DFT results

| Crystal | Space group | System | Functional | Remark | Result | observed |
|---|---|---|---|---|---|---|
| PbRh2As | Pmc2_1 | - | GGA-PBEsol | - | formation energy -0.2 eV per atom | - |
| Ir3Cd7 | Im-3m | -1.5% biaxial strain in the (111) plane, other dimensions held | OFR2 | - | density of states within about 0.4 eV of the Fermi level 0.491 states/eV per atom | - |
| Ni5Pd | P-62m | using the MnNi5 cell parameters | DFT-LDA | - | density of states within about 0.2 eV of the Fermi level 1.877 states/eV per atom; spin polarisation near the Fermi level -82.65 %; largest spin moment on one atom 0.654 μB | - |
| Sc6AsS4 | Cmcm | - | GGA-PBEsol | - | lattice constant a 3.646 Å; lattice constant b 11.88 Å; lattice constant c 18.23 Å; density 3.977 g/cm³; mean distance to the nearest neighbour 2.511 Å | - |
| PtNa2S2 | Immm | - | DD-r²SCANH | - | calculated smallest direct gap 2.898 eV | - |
| CoRuSc4 | P4/mmm | +1% isotropic strain within the (001) plane | r²SCAN | - | density of states within about 0.2 eV of the Fermi level 0.374 states/eV per atom; spin polarisation near the Fermi level 62.86 %; largest spin moment on one atom 1.345 μB | - |
| HgZnSSe | P2/m | - | GGA-PBEsol | - | volume 20 Å³ per atom | - |
| Zr2SrBaO6 | Imm2 | -2% strain applied along the [100] axis | AM05 | - | mean electron effective mass 0.65 electron masses | - |
| wurtzite GaAs | - | - | HSE | - | volume 23 Å³ per atom | GaAs (F-43m): volume 22.59 Å³/atom (diffraction) |
| NiAg2W3 | P4/mmm | - | HSE | - | volume 15 Å³ per atom | - |
| anatase-type ZrO2 | I4_1/amd | - | GGA-PBEsol | - | energy relative to the Pca21 structure 34.79 meV/atom | - |
| hexagonal FeGe | P6/mmm | - | DFT-LDA | - | density of states within about 0.2 eV of the Fermi level 0.850 states/eV per atom; spin polarisation near the Fermi level -63.89 %; largest spin moment on one atom 1.194 μB | ordered moment 1.7 μB (hexagonal, for Fe, neutron diffraction) |
| Ge3As2Sb | C2/m | +3% isotropic strain within the (001) plane | r²SCAN+D3(BJ) | - | energy relative to the unstrained cell 12.06 meV/atom; mean in-plane stress, positive in tension 2.522 GPa | - |
| C18H16S2 | P2_1/c | - | PBEsol+D3 | doubtful: it includes the strain energy of another functional's geometry | formation energy -0.1 eV per atom | - |
| Os2ScGe2 | I4/mmm | - | r²SCAN | - | formation energy -0.3 eV per atom | - |
| PdS2Br6 | P-1 | on the lattice of PdSe2Br6 | HSE06+D3 | - | bulk modulus 4 GPa | - |
| WFeRu6 | P4/mmm | - | MACE-MPA-0 (machine-learned potential) | not the ground state | elastic Debye temperature 475.8 K | - |
| Ti2Sr2O5 | P4/mmm | - | r²SCAN | - | density of states within about 0.2 eV of the Fermi level 0.352 states/eV per atom; shear modulus (Hill average) 84.83 GPa; Young's modulus (Hill average) 212.7 GPa; elastic constant C11 318.3 GPa; elastic constant C12 137.2 GPa; elastic constant C13 74.97 GPa | - |
| NiIrFeNb | Pmmm | -4.5% isotropic strain within the (001) plane | GGA-PBEsol | - | orbital moment of the most magnetic element 0.057 μB; energy relative to the unstrained cell 68.83 meV/atom; mean in-plane stress, positive in tension -19.61 GPa | - |
| NiSn2F6 | Cmce | - | PBE+U | - | volume 16 Å³ per atom | - |
| AgPt2Fe | P4/mmm | - | DFT-LDA | - | orbital moment of the most magnetic element 0.073 μB | - |
| AlGaIn2O6 | Cm | +1% isotropic strain within the (010) plane | SevenNet-0 (machine-learned potential) | - | energy relative to the unstrained cell 1.811 meV/atom; mean in-plane stress, positive in tension 2.323 GPa | - |
| C20H14MnO10 | P-1 | - | r²SCAN+rVV10 | - | volume 9 Å³ per atom | volume 9.92 Å³/atom (293 K, diffraction) |
| Ni5Co | P4/mmm | +0.5% isotropic strain within the (001) plane | PET-OMat-S (machine-learned potential) | - | energy relative to the unstrained cell 0.428 meV/atom; mean in-plane stress, positive in tension 1.255 GPa | - |
| ZnAu2O4 | I4_1/a | - | rev-vdW-DF2 | - | hole mass (harmonic mean over directions) 0.854 m_e | - |
| PbCa2I6 | P-31m | - | HSE06+D3 | - | bulk modulus 10 GPa | - |
| C6H4Br2S | P2_1/c | at 0.5 GPa | r²SCAN+D3(BJ) | - | volume 14 Å³ per atom | C6H4Br2S (P21/c) at ambient pressure: volume 14.62 Å³/atom (173 K, diffraction) |
| In4P2BiSb | Pmm2 | -1% strain applied along the [100] axis | GGA-PBEsol | doubtful: the k-mesh, or the interpolation on it, may be too coarse | volume 30 Å³ per atom | - |
| PuB12 | Fm-3m | - | PBEsol+SOC | - | density of states within about 0.4 eV of the Fermi level 0.264 states/eV per atom; largest spin moment on one atom 3.758 μB; largest orbital moment on one atom, in size 1.494 μB | - |
| Sc2Se3 | Fddd | -1.5% uniaxial strain along [001] | r²SCAN | doubtful | mean electron effective mass 0.44 electron masses | - |
| Mg4CsSbAs2 | P4/mmm | - | PET-OMat-S (machine-learned potential) | - | volume 30 Å³ per atom | - |
| CdHgSSe | Ima2 | - | PET-OMat-S (machine-learned potential) | - | shear modulus (Hill average) 15.52 GPa; Young's modulus (Hill average) 41.90 GPa; highest zone-centre vibration of the computed cell 252.3 cm⁻¹; energy relative to the Pmm2 order -0.411 meV/atom; Poisson's ratio (Hill average) 0.350; longitudinal speed of sound in a polycrystal 3.294 km/s | - |